With r2SCAN+D3(BJ), we obtain for a neutral Se vacancy (V_{Se}) (next to 1 Hf and 2 Sn) in HfSnPtSe₆ (Cm, No. 8) (27-atom supercell, elemental reference states) an energy of formation of 2.1 eV.

Calculations on the (110) surface of ZnAl (P4/mmm) (9.9 Å film) with GGA-PBEsol yield a WF of 4.5 eV.

With GGA-PBEsol, we obtain for the (0001) surface of TaMo6 (R-3m) (19.1 Å film) a WF of 4.1 eV.

Calculations on a Pb dopant on a vanadium site (Pb_{V}) in L12 VPd₃ (dopant: Pb, 25%) with r²SCAN (remark: not the ground state) yield a density of electronic states g(E) within roughly 0.4 eV on either side of the Fermi level of 0.778 states/eV per atom, an electron spin polarization in an energy window around E_F of 52.20 %, a total magnetic moment per cell of 4.714 Bohr magnetons and a maximum local spin moment of 1.789 Bohr magnetons.

Calculations on the (101̄0) face of Hf₆GaP₂ (P6̄2m, No. 189) (d_slab = 18.5 Å) with HISS (remark: doubtful: it includes the strain energy of another functional's geometry) yield a surface energy σ of 2.0 J/m^2.

With r2SCAN+SOC, we obtain for WIr₂Al₈ (Immm, No. 71) (remark: doubtful: it includes the strain energy of another functional's geometry) an E_f of -0.6 eV atom⁻¹.

Calculations on the (100) surface of SrNiAgGe (P4/nmm) (7.9 Å film) with GGA-PBEsol yield a density of electronic states g(E) within roughly 0.2 eV on either side of the Fermi level of 0.510 states/eV per atom.

Calculations on a S dopant on a F site (S_{F}) in Rb₂CaZnF₆ (Fm3̄m, No. 225) (site fraction 1/24) with DFT-LDA yield a total magnetic moment per cell of 1 Bohr magnetons and a maximum local spin moment of 0.770 Bohr magnetons.

Calculations on a Lu dopant on a Mo site (Lu_{Mo}) (site 1 of 2) in beta′-MoO₃ (site fraction 1/8) with GGA-PBEsol (remark: doubtful: the cell isn't fully relaxed) yield a total magnetic moment per cell of 3 Bohr magnetons and a maximum local spin moment of 0.523 Bohr magnetons.

With DFT-LDA, we obtain for the (100) face of Ga₂BAs₂Sb (Imm2, No. 44) (d_slab = 7.8 Å) an electron affinity of 4.6 eV.

Calculations on Ni substituting for S (site 2 of 3) in TiS3 (P21/m) (4.17% Ni) with r2SCAN+rVV10 yield a lattice constant a of 4.944 angstrom, a cell length b of 3.409 angstrom, a unit-cell parameter c of 8.844 angstrom, an avg. dopant–NN distance of 2.165 angstrom and a ΔV/V (per-atom volumes) of -0.522 %.

Calculations on the (100) face of SrCrNiP₂ (I4̄m2, No. 119) (d_slab = 3.8 Å) with GGA-PBEsol yield an average nearest-neighbor distance ⟨d_NN⟩ of 2.340 angstrom, a film thickness measured between the outermost atomic centers of 4.731 angstrom and a minimum interatomic distance of 2.141 angstrom.

Calculations on Mg₄La₄N₄S₃O (Cm, No. 8) with r²SCAN yield a CBM effective mass of 0.45 m_0.

Calculations on a Br dopant on a Te site (Br_{Te}) (next to 2 Mo and 1 Re) in Mo₂VReTe₈ (Pmm2, No. 25) (dopant: Br, 12.5%) with r²SCAN (remark: doubtful) yield a total magnetic moment per cell of 1.293 Bohr magnetons.

Calculations on the (100) surface of In3Al2PAs4 (Imm2) (6.2 Å film) with DFT-LDA yield an ionization potential (IP) of 5.2 eV.

Calculations on an As dopant on a Si site (As_{Si}) (site 1 of 2) in Ti₂Si₃ (Fmmm, No. 69) (site fraction 1/18) with GGA-PBEsol yield a substitutional energy of 0.1 eV.

Calculations on neutral antisite W on the Hf sublattice (W_{Hf}) (site 2 of 3) in Hf₃Ti₂W₃C₄ (P3m1, No. 156) (48-atom supercell, elemental reference states) with r²SCAN (remark: doubtful: the cells may differ in a second way, such as a distortion that only some of them made, so their differences needn't come from the stated change) yield an energy of formation of 0.3 eV.

Calculations on the (101̄0) face of Sr₂NH (R3̄m, No. 166) (d_slab = 5.4 Å) with HSE yield a theoretical minimum direct band gap of 0.785 eV.

With GGA-PBEsol, we obtain for BaAgF₅ (P1̄, No. 2) (remark: doubtful) a CBM effective mass of 3.36 m_0.

With GGA-PBEsol, we obtain for TiNbCo₄Al₂ (P4̄m2, No. 115) a density of electronic states g(E) within roughly 0.4 eV on either side of the Fermi level of 0.836 states/eV per atom.

With vdW-DF-cx, we obtain for IrRh2NiAl4 (R-3m) a density of electronic states g(E) within roughly 0.4 eV on either side of the Fermi level of 0.479 states/eV per atom.

Calculations on a Cd dopant on an In site (Cd_{In}) (8-fold site) in La₃YIn₄ (P4/mmm, No. 123) (site fraction 1/16) with GGA-PBEsol yield a density of electronic states g(E) within roughly 0.4 eV on either side of the Fermi level of 0.740 states/eV per atom.

Calculations on a neutral Cd vacancy in MgCdZnO3 (P63mc) (48-atom cell, from the pure elements) with MACE-MPA-0 (machine-learned potential) yield an energy of formation of 3.5 eV.

Calculations on Ge substituting for As (5-fold site) in Sr2Pd4PAs3 (P-4m2) (1 in 12) with r²SCAN yield a lattice constant a of 4.428 angstrom, a unit-cell parameter c of 9.984 angstrom, an average of the 5 shortest interatomic distances from the doping site of 2.521 angstrom and a ΔV/V (per-atom volumes) of 0.067 %.

Calculations on a neutral Al vacancy (V_{Al}) (site 1 of 3) in Sr₂Zn₃InAl₄ (P4̄m2, No. 115) (30-atom supercell, elemental reference states) with r²SCAN yield an energy of formation of 1.6 eV.

Calculations on a neutral N vacancy (V_{N}) (site 2 of 6) in Ga₇AlN₆P₂ (Cm, No. 8) (32-atom supercell, elemental reference states) with r²SCAN yield an energy of formation of 4.4 eV.

Calculations on KNp₂Se₆ (Immm, No. 71) with HSE yield a maximum local spin moment of 2.992 Bohr magnetons.

With HSE, we obtain for the (100) face of In₅P₂As₃ (I4̄m2, No. 119) (d_slab = 8.5 Å) a theoretical band gap of 1.6 eV. Experiment gives In5P2As3 (alloy, F-43m) a band gap of 0.79 eV (film, 77 K, photoluminescence).

Calculations on the (100) face of Hg₅S₂Se₂Te (I4̄m2, No. 119) (d_slab = 6.5 Å) with r²SCAN yield a surface energy σ of 0.2 J/m^2.

With r2SCAN+rVV10, we obtain for the (110) surface of BaYAgSe3 (Cmcm) (8.1 Å film) a surface energy σ of 0.8 J/m^2.

Calculations on Ni substituting for V in YVO4 (I41/amd) (1 in 8) with BEEF-vdW (remark: doubtful: it includes the strain energy of another functional's geometry) yield a substitutional energy of 9.2 eV.

Calculations on the (110) surface of Zr2TiCu (P4/mmm) (4.3 Å film) with HSE yield a theoretical band gap of 0.0 eV.